Calculations on Sr₄Bi₃ (I4̄3d, No. 220) with LDA yield a lattice constant a of 9.908 Å, a density of 6.674 g/cm³ and a mean distance to the nearest neighbour of 3.329 Å. In the lab, Sr4Bi3 (I-43d) shows a = 10.101 Å (diffraction).